MACE-MPA-0 (machine-learned potential) predicts that Ta2NiAs in P2_1/m, #11 (biaxially strained by -1% in the (100) plane) has a volume per atom of 15 A^3/atom.
r2SCAN+D3(BJ)-ATM gives C10H8Cl2AgI2N2 in P-1, #2 a volume per atom of 14 A^3/atom.
TM predicts that ScAsSb in P4/nmm has a volume per atom of 22 A^3/atom.
When unstrained BeSiN2 (Pna21) is measured, the volume is 8.36 Å³/atom (diffraction). r2SCAN predicts that orthorhombic BeSiN2 in Pna21 (+0.75% biaxial strain in the (001) plane) has a volume per atom of 8 A^3/atom.